Calculated properties

formula & space group & functional & remark & average volume per atom [Å3/atom] & observed \\
\hline
trigonal MoN$_2$Ta & P$\bar{3}$m1 & DFT (PBE) & - & 10.5 & - \\
hexagonal SiWZr & P$\bar{6}$2m & MACE-MPA-0 (machine-learned potential) & - & 16.7 & - \\
monoclinic AsGaInP & Cm & DFT (PBEsol) & - & 24.0 & - \\
tetragonal AlI$_2$Pd$_4$Ru & I4/mmm & PBE+D3(BJ) & - & 19.6 & - \\
triclinic CGeSi$_4$ & P$\bar{1}$ & DFT (PBEsol) & - & 16.7 & - \\
fluorite-type titanium hydride & - & DFT (PBE) & - & 7.2 & volume 7.25 Å³/atom (diffraction) \\
monoclinic GeO$_7$Sc$_2$Si & Cm & DFT (r2SCAN) & - & 12.0 & - \\
layered hexagonal aluminum nitride & - & DFT (PBE) & - & 10.0 & AlN (P63mc): volume 10.43 Å³/atom (diffraction) \\
trigonal Cd$_3$Mg$_3$S$_5$Se & P31m & DFT (PBE) & - & 25.1 & - \\
orthorhombic CoSiTi & Pnma & DFT (PBEsol) & - & 12.6 & - \\
Cr2NCl & P3m1 & DFT (PBEsol) & doubtful & 12.2 & - \\
monoclinic CoFe & P2$_1$/m & MEAM (force field) & - & 11.4 & CoFe (Pm-3m): volume 11.66 Å³/atom (diffraction) \\
monoclinic ordered AlP$_{0.5}$Sb$_{0.5}$ & Cm & DFT (PBE) & - & 25.2 & - \\
HfZrO4 & P21 & DFT (PBEsol) & - & 11.5 & - \\
monoclinic ordered SnS$_{1.5}$Se$_{0.5}$ & Pm & PET-OMAD-S+D3(BJ) (machine-learned potential) & - & 21.8 & - \\
monoclinic C$_3$Ca$_2$CdN$_6$ & C2/m & rev-vdW-DF2 & - & 14.2 & - \\